Benchmark for KSrPS4 (Pnma)

Band gap
- experiment: 3.92 eV (orthorhombic, TlEuPS4 type, powder, 300 K, UV-vis diffuse reflectance)
- experiment: 3.84 eV (orthorhombic, TlEuPS4 type, powder, 300 K, UV-vis diffuse reflectance)
- calculated, HSE06 hybrid DFT: 3.73 eV
- calculated, r2SCAN+rVV10: 2.99 eV

Volume
- experiment: 26.11 Å³/atom (220 K, diffraction)
- calculated, r2SCAN+rVV10: 25.82 Å³/atom